Computed values

Task: estimate the DD-PBE0 result for C2H6N10S2 [P-1] (at 1.5 GPa).
Answer: calculated E_gap 4.16 eV

Task: estimate the PBEsol result for RhNiSi3Ge [No. 11].
Answer: enthalpy of formation -0.43 eV per atom

Task: estimate the PET-MAD-S 1.6 (machine-learned potential) result for chalcopyrite CuInS2 (+3% [100] uniaxial strain).
Answer: V/N 21.3 Å3/atom
In experiments on unstrained CuInS2 (I-42d), the volume is 21.20 Å³/atom (diffraction).

Q: What does PET-MAD-S 1.6+D3(BJ) (machine-learned potential) give for Bi2S3 [P21/c]?
A: The enthalpy of formation is -0.45 eV per atom.
In experiments on Bi2S3 (Pnma), the formation enthalpy is -143 kJ/mol, or -0.296 eV/atom (298 K).

Q: What does HISS give for NbAgCu4 [No. 216] (remark: without LO-TO splitting)?
A: The ω_max(Γ) is 348 1/cm.

Q: What does HSE06 give for Co2PtNi2Al5 [No. 99]?
A: The calculated E_gap is 0.00 eV.

Q: What does PBEsol give for Sc2Ge2O7 [C2/m] (at 9 GPa) (remark: doubtful)?
A: The directional harmonic mean hole mass ⟨1/m_h*⟩⁻¹ is 2.143 m_0.

Task: estimate the MACE-MPA-0 (machine-learned potential) result for KLaTa2O6 [No. 225].
Answer: V/N 13.2 Å3/atom

Task: estimate the MACE-MPA-0 (machine-learned potential) result for Ag2PdAl3 [No. 156].
Answer: elastic tensor component C44 22.43 GPa, Voigt-Reuss-Hill Poisson ratio ν_VRH 0.353, polycrystalline longitudinal sound velocity 4.072 km s⁻¹, v_t (polycrystal) 1.939 km s⁻¹ and Θ_D (elastic) 255.3 K

Task: estimate the HSE06 result for Li10Zn4O9 [P42/nmc].
Answer: electron band mass 0.52 m_0

Task: estimate the PBEsol result for Hg2Mn2SeTe3 [P3m1].
Answer: enthalpy of formation -0.01 eV per atom

Q: What does SG4 give for SnPb2Si13 [No. 111]?
A: The G_Hill is 42.71 GPa, the Hill Young's modulus E_H is 108.4 GPa, the elastic tensor component C11 is 120.4 GPa, the elastic tensor component C12 is 56.85 GPa, the elastic tensor component C13 is 56.64 GPa and the elastic tensor component C33 is 121.2 GPa.

Task: estimate the PBEsol result for CrCo2Ge [No. 123] (under 4 GPa).
Answer: lattice parameter a 3.896 Å, lattice parameter c 2.949 Å, density ρ 8.998 g/cm^3, mean nearest-neighbour distance 2.443 Å, minimum first-shell distance around Ge 2.443 Å and maximum distance from Ge to its first-shell neighbors 2.949 Å

Task: estimate the r2SCAN result for AlInPSb [No. 6].
Answer: directional harmonic mean hole mass ⟨1/m_h*⟩⁻¹ 0.193 m_0

Q: What does PBEsol+D3(BJ) give for In7GaSe5S3 [No. 156]?
A: The V/N is 26.3 Å3/atom.

Q: What does SevenNet-l3i5 (machine-learned potential) give for Ba6SnSiO2 [No. 123]?
A: The softest optical mode frequency at q = 0 (negative if unstable) is -27.09 1/cm.

Task: estimate the HISS result for ZrPdSi [Pnma] (+4.5% biaxial strain in the (001) plane).
Answer: V/N 17.2 Å3/atom

Q: What does r2SCAN give for Mg5NbO6 [No. 12] (remark: doubtful: a missing or small moment may come from starting with too little spin, or none)?
A: The density of states within about 0.4 eV of the Fermi energy is 0.568 states/eV per atom, the G_Hill is 63.90 GPa and the Hill Young's modulus E_H is 170.8 GPa.

Task: estimate the r2SCAN result for theta-Al2O3 [C2/m] (+1.2% uniaxial strain along [100]).
Answer: V/N 9.4 Å3/atom
In experiments on unstrained Al2O3 (C2/m), the volume is 9.37 Å³/atom (diffraction).

Task: estimate the optB86b-vdW result for Hf2Ti3CN4 [No. 107] (under biaxial strain of -3% in the (110) plane).
Answer: density of states within about 0.2 eV of the Fermi energy 0.342 states/eV per atom, E_strained − E_unstrained 42.67 meV per atom and average in-plane stress (tensile positive) -22.89 GPa

Task: estimate the Tersoff (force field) result for Ge2Si3 [No. 74].
Answer: V/N 21.0 Å3/atom

Q: What does rev-vdW-DF2 give for AlInSi2Te6 [No. 149]?
A: The G_Hill is 16.15 GPa, the Hill Young's modulus E_H is 40.55 GPa, the elastic tensor component C11 is 82.89 GPa, the elastic tensor component C12 is 26.30 GPa and the elastic tensor component C13 is 9.60 GPa.

Q: What does r2SCAN give for Rh4AgCu [No. 38] (in the unit cell of Co4AgCu)?
A: The Θ_D (elastic) is 422.7 K.

Task: estimate the HSE12s result for Ba2PdS [No. 166].
Answer: calculated E_gap 0.96 eV